DFT results

When YNi4In [F-43m] (element: Ni) is calculated with r2SCAN, with a core hole, the mean Ni 2p3/2 binding energy with a core hole is 852.21 eV and the range of the Ni 2p3/2 binding energies over the sites is 0.00 eV.
When Li2GeWN4 [Pmn21] (temperature: 300) is calculated with Boltzmann equation in r2SCAN, the mean lattice thermal conductivity at 300 K by the Boltzmann equation in r2SCAN is 24.32 W/(m K).
Experimentally, PdBi2 (C2/m) has a band gap of 0 eV (a metal, no gap). We ran r2SCAN+rVV10 on PdBi2 [Fm-3m] and found that its theoretical band gap is 0.00 eV.
We ran r2SCAN on Cs2BiH [Pnma] and found that its density is 4.43 g/cm³ and its energy above competing phases is 13 meV/atom.
When K2AgAs [Cmcm] is calculated with r2SCAN+rVV10, the energy of formation is -0.49 eV/atom.
When Sr2CuO2Cl2 (I4/mmm) is measured, the volume is 17.63 Å³/atom (diffraction). When Sr2CuO2Cl2 [I4/mmm] is calculated with r2SCAN, the volume is 17.7 Å³/atom.
We ran r2SCAN+U on LiAg2CoF6 [C2/m] and found that its density is 5.64 g/cm³ and its energy above competing phases is -5 meV/atom.
We ran r2SCAN+rVV10 on KMo3Te9 [Cm] and found that its net moment is 0.00 μB/atom.
When NbS2Cl2 [Cm] is calculated with r2SCAN+rVV10, the energy of formation is -1.18 eV/atom.
We ran r2SCAN on SrCa3Pt [Amm2] and found that its volume is 38.7 Å³/atom.
We ran r2SCAN on SrMg2Si2 [I4/mmm] and found that its resistivity at 300 K of a square wire 8 nm wide in r2SCAN is 75.6 μΩ cm.
We ran r2SCAN on CaSbS2Br [Pnma] and found that its energy of formation is -1.31 eV/atom.
When GeICl4 [P-1] is calculated with optB86b-vdW, the net moment is 0.00 μB/atom.
As measured, SbI3 (R-3) has a static permittivity of 9.1 (at 3.75e8 Hz). When SbI3 [C2/m] is calculated with r2SCAN+rVV10, the static permittivity is 35.5.
When TbFeN2 [P4/mmm] is calculated with r2SCAN, the density is 8.57 g/cm³, the energy above competing phases is 23 meV/atom and the states at Fermi level is 0.08 per eV per atom.
We ran r2SCAN on Na2H(OH) [Cm] and found that its density is 1.87 g/cm³ and its cohesive energy is 2.90 eV/atom.
We ran r2SCAN on Ti3Ta2Sb [P4/mmm] and found that its volume is 17.9 Å³/atom.
We ran r2SCAN on ZrTi2Ta [C2/m] and found that its net moment is 0.41 μB/atom.
We ran r2SCAN on Ti4InAlN2 [P-3m1] and found that its energy of formation is -1.24 eV/atom.
When Li2MgPdO3 [Pmmm] is calculated with r2SCAN, the volume is 10.1 Å³/atom.
When K2Nb3Br9 [C2/m] is calculated with r2SCAN+rVV10, the energy of formation is -1.34 eV/atom.
When LaAlH6 [R-3m] is calculated with HSE06, the theoretical band gap is 3.38 eV.
When Na2Zn2O3 [P21/c] is calculated with r2SCAN, the theoretical band gap is 1.57 eV.
When RbNaSiO3 [Pc] is calculated with PBEsol, the density is 3.38 g/cm³.
When Zr3InH [Pm-3m] is calculated with anisotropic Eliashberg theory in PBEsol, the superconducting temperature by anisotropic Eliashberg theory is 2.9 K.
We ran r2SCAN on Mg3Hg [P63/mmc] and found that its width of the hyperbolic range of photon energy is 0.00 eV, its chroma C* is 4, its lightness L* is 90, its redness a* is 3, its yellowness b* is -3 and its least plasma energy over polarisations is 6.23 eV.
When BiI2Br [C2/m] is calculated with HSE06, the theoretical band gap is 2.21 eV.
We ran a learned potential, Reuss's bound at 300 K, on a structure that the potential relaxed and DFT didn't on LuCd2 [P6/mmm] and found that its Reuss bulk modulus at 300 K by a learned potential is 63.6 GPa.
We ran r2SCAN on KPt4P2 [Cmmm] and found that its density is 10.91 g/cm³, its energy above competing phases is 49 meV/atom, its cohesive energy is 4.88 eV/atom and its states at Fermi level is 0.27 per eV per atom.
We ran r2SCAN+rVV10 on Ca2Pb4Se3Br6 [P-3m1] and found that its density is 5.70 g/cm³, its energy above competing phases is 14 meV/atom and its cohesive energy is 3.64 eV/atom.
We ran r2SCAN+rVV10 on YOBr [R-3m] and found that its density is 4.93 g/cm³, its energy above competing phases is 20 meV/atom and its cohesive energy is 6.14 eV/atom.
When SnBrF [P4/nmm] is calculated with r2SCAN, the electronic permittivity is 5.68.